Simulation summary

Task: estimate the PBE result for the ZrNiSi2 (100) surface [Pmn21, orthorhombic] (5.8 Å film).
Answer: near-Fermi-level density of states (DOS, window half-width ≈ 0.2 eV) 0.645 states/eV per atom

Task: estimate the LDA result for Tl2AgTiF6 [Fm-3m, cubic].
Answer: calculated energy band gap 0.00 eV

Task: estimate the HSE06 result for the Hg2ZnTe3 (010) surface [Imm2, orthorhombic] (20.0 Å film).
Answer: electron affinity 4.29 eV

Q: What does rev-vdW-DF2 give for a freestanding sheet of boron nitride (BN) [P-6m2, hexagonal] (3 layers)?
A: The average electron effective mass is 0.52 m₀.

Q: What does PBEsol give for ordered AlAs0.25Sb0.75 [Cm, monoclinic]?
A: The bulk modulus B_0 is 57 GPa.

Q: What does MACE-MPA-0 (machine-learned potential) give for the (11-20) surface of Co2PtNi2 [R3m] (6.4 Å film)?
A: The surface formation energy is 2.23 J m-2.

Task: estimate the PBE+D3(BJ) result for AsSbSTe2 [C2/m, monoclinic].
Answer: formation energy per atom -0.10 eV atom⁻¹

Task: estimate the PBEsol result for a N-for-O substitution (NO) (site 6 of 8) in Zr2TiGeO8 [Cm, monoclinic] (6.25% N).
Answer: net spin magnetisation per cell 1 Bohr magnetons and maximum site-projected spin moment 0.481 Bohr magnetons

Task: estimate the PBE result for the (11-20) surface of LiOsO3 [R-3c] (7.6 Å film) (remark: doubtful: it includes the strain energy of another functional's geometry).
Answer: surface formation energy 1.24 J m-2

Q: What does PET-MAD-S 1.6 (machine-learned potential) give for HfMoN2 [P-6m2, hexagonal]?
A: The atomic volume is 12.6 Å3/atom.

Task: estimate the HSE06@PBE result for the (11-20) surface of ZnSiN2 [R3m] (4.6 Å film).
Answer: ionisation energy 6.56 eV

Task: estimate the LDA result for chalcopyrite-type zinc tin antimonide.
Answer: a-axis length 6.220 Å, unit cell dimension c 12.50 Å, mass density 5.871 g/cc, nearest-neighbor distance averaged over all atoms 2.650 Å and shortest nearest-neighbor distance 2.597 Å
In the lab, it shows a = 6.284, c = 12.556 Å (295 K, powder XRD) and a density of 5.752 g/cm³ (chalcopyrite, X-ray).

Q: What does PBE give for Au substituting for Cd in CdZnS2 [P-4m2] (under -1.5% of biaxial strain in the (001) plane, 1 in 8)?
A: The ΔE_sub is 2.19 eV.

Task: estimate the LDA result for the (100) face of silver copper sulfide (AgCuS) [Cmcm, orthorhombic] (3.9 Å film).
Answer: electron affinity 3.36 eV

Task: estimate the PET-MAD-S 1.6 (machine-learned potential) result for Ga5P2As2Sb [Cm, monoclinic].
Answer: atomic volume 22.8 Å3/atom

Task: estimate the WC result for a neutral Li interstitial defect (Li_i) in yttrium niobate (YNbO4) [P2/c, monoclinic] (24-atom cell, from the pure elements) (remark: doubtful: it includes the strain energy of another functional's geometry).
Answer: formation energy E_f 0.68 eV

Q: What does r2SCAN+rVV10 give for a neutral Mn-site vacancy (VMn) in ilmenite-type MnNiO3 [R-3, rhombohedral] (40-atom cell)?
A: The net spin magnetisation per cell is 7 Bohr magnetons and the maximum site-projected spin moment is 2.435 Bohr magnetons.

Task: estimate the PBE result for the ordered ZnSe0.5Te0.5 (11-20) surface [P3m1, trigonal] (8.4 Å film).
Answer: nearest-neighbor distance averaged over all atoms 2.484 Å, height difference between the highest and lowest nuclei in the film 7.020 Å and shortest nearest-neighbor distance 2.405 Å

Task: estimate the PBE result for Sr2F3Cl [R3m, rhombohedral].
Answer: VRH shear modulus G 16.88 GPa, Young's modulus E in the Hill approximation 44.13 GPa, second-order elastic constant C11 75.69 GPa, second-order elastic constant C12 28.02 GPa and second-order elastic constant C13 22.67 GPa

Q: What does RPBE give for the (110) surface of InBi [F-43m] (9.7 Å film)?
A: The ionisation energy is 4.04 eV.

Q: What does LDA give for ordered Sc0.6In0.4N [Immm, orthorhombic] (remark: doubtful: it includes the strain energy of another functional's geometry)?
A: The formation energy per atom is -1.35 eV atom⁻¹.

Q: What does revPBE give for the ordered Ge0.5Sn0.5O2 (001) surface [P21/c, monoclinic] (10.3 Å film)?
A: The electron affinity is 5.90 eV.

Q: What does r2SCAN+rVV10 give for the C1b MnPtSb (110) surface (4.4 Å film)?
A: The electron work function is 4.54 eV.

Q: What does PBE+D3(BJ) give for GeP [C2/m]?
A: The orientationally averaged effective hole mass (harmonic average) is 0.173 m₀.

Q: What does PBE give for a W-for-Nb substitution (WNb) in niobium arsenide (NbAs) [P-6m2, hexagonal] (1 in 18)?
A: The ΔE_sub is 1.35 eV.

Task: estimate the PBE result for CoPtGeSi [P21].
Answer: atomic volume 14.2 Å3/atom

Q: What does revPBE+D3(BJ) give for a freestanding sheet of SnGeS2Se2 [Cm, monoclinic] (1 layer)?
A: The energy of cleavage is 0.61 J m-2.

Q: What does r2SCAN give for a neutral O interstitial defect (O_i) in SnSi2Ge3 [P3m1, trigonal] (24-atom cell)?
A: The near-Fermi-level density of states (DOS, window half-width ≈ 0.4 eV) is 0.048 states/eV per atom.

Task: estimate the PBE0 result for Li16Nb2N8O [R-3, rhombohedral].
Answer: calculated max. energy gap near E_F 5.227 eV and calculated HOMO-LUMO energy gap ΔE_HL 5.227 eV

Q: What does MACE-MPA-0 (machine-learned potential) give for the (100) surface of HfZrO4 [Pmmn] (7.1 Å film)?
A: The surface formation energy is 0.87 J m-2.

Q: What does TPSS give for AlSb [F-43m]?
A: The highest phonon frequency at q = 0 for the cell used in the calculation is 334.4 cm-1.

Q: What does HSE06@PBE give for a freestanding sheet of SnPt2S6 [C2/m, monoclinic] (1 layer)?
A: The calculated E_g (direct) is 2.649 eV.